Computed values

TiGeSb in P4/nmm by r²SCAN → formation energy -0.45 eV atom⁻¹
Mo2N in I41/amd by GGA-PBEsol → formation energy -0.41 eV atom⁻¹; vs measured: formation enthalpy = -81.89 kJ/mol, or -0.2829 eV/atom (powder, 298 K, combustion calorimetry)
Hf₂Sb₂Si₂Tl in I4/mmm by r²SCAN → formation energy -0.39 eV atom⁻¹
diantimony trioxide in P2₁/c by r2SCAN+rVV10 → formation energy -1.42 eV atom⁻¹; vs measured: Sb4O6 (phase not stated): formation enthalpy = -1441 kJ/mol (298.15 K)
Al₅NiO₉ in Cc by r2SCAN+U → formation energy -2.97 eV atom⁻¹
Mn3Pd6Sn in C2/m by r²SCAN → formation energy -0.51 eV atom⁻¹
As₂Ge₃Te₆ in Cm by rev-vdW-DF2 → formation energy -0.04 eV atom⁻¹
InNb₂S₄Sn in P3m1 by r2SCAN+rVV10 → formation energy -0.96 eV atom⁻¹
HfO₂₀Si₈Sr₂ in I422 by PBE0 → formation energy -3.04 eV atom⁻¹
As₂O₁₃Zr₄ in C2 by r²SCAN → formation energy -2.70 eV atom⁻¹
CoZn₃ in I4/mmm by r2SCAN+rVV10 → formation energy -0.04 eV atom⁻¹
CaGeNi in P4/nmm by r²SCAN → formation energy -0.56 eV atom⁻¹
Ni3Ir2Zn4GeSb in P3m1 by r²SCAN → formation energy -0.22 eV atom⁻¹
CSr₂ in P4₂/mnm by r2SCAN+D3 → formation energy 0.47 eV atom⁻¹
BrC₂HfNb₉P₇S in R3m by r2SCAN+D4 → formation energy -1.11 eV atom⁻¹
Sr3TiGe2O9 in P-3m1 by HSE → formation energy -2.62 eV atom⁻¹
elemental silver in C2/m by r2SCAN+rVV10 → formation energy 0.07 eV atom⁻¹
Cu₂Ge₂LaN₂Sr in P4mm by r²SCAN → formation energy -0.71 eV atom⁻¹
IrK₃O₅ in Immm by r²SCAN → formation energy -1.27 eV atom⁻¹
Ba₃Se₅V in P3̄c1 by r2SCAN+rVV10 → formation energy -1.89 eV atom⁻¹
InNbO3 in P21/c by r2SCAN+rVV10 → formation energy -2.37 eV atom⁻¹
magnesium selenide in P6₃/mmc by rev-vdW-DF2 → formation energy -1.24 eV atom⁻¹; vs measured: MgSe (Fm-3m): formation enthalpy = -293 kJ/mol (powder, tabulated experimental enthalpy)
In2Si9C9O4 in P3m1, no spin by r2SCAN+rVV10 → formation energy -0.71 eV atom⁻¹
AgCuAl2O4 in R-3m by r2SCAN+rVV10 → formation energy -2.27 eV atom⁻¹
B₃Hf₂Hg₂ in P3̄m1 by r2SCAN+rVV10 → formation energy -0.71 eV atom⁻¹
Bi₂O₄Pb in P2 by optB86b-vdW → formation energy -1.25 eV atom⁻¹
Cs2Pd9Pt4Rh2Te30 in P-3 by r2SCAN+rVV10 → formation energy -0.40 eV atom⁻¹
Ni3Pt4 in R3 by r²SCAN → formation energy -0.08 eV atom⁻¹
Ti2Co3Si in P63/mmc by GGA-PBEsol → formation energy -0.67 eV atom⁻¹
N₉Sc₅Zr₂ in P4/mmm by r²SCAN → formation energy -1.83 eV atom⁻¹
CsGa(SeO4)2 in C2/m by r2SCAN+rVV10 → formation energy -1.29 eV atom⁻¹
GaAl2S4 in P63/mmc, no spin by r2SCAN+rVV10 → formation energy -1.09 eV atom⁻¹